Computed values

pyrite-type cobalt ditelluride was studied in derived from a Pourbaix diagram (r2SCAN, with tabulated energies of ions and oxides), where its worst-case Pourbaix instability ΔG_pbx normalised per cobalt atom (pH = 0, E = −0.2 to 0.2 V) equals 0.95 eV. Within derived from a Pourbaix diagram (r2SCAN, with tabulated energies of ions and oxides), cubic cobalt diselenide is found to have a worst-case Pourbaix instability ΔG_pbx normalised per cobalt atom (pH = 0, E = −0.2 to 0.2 V) of 0.70 eV.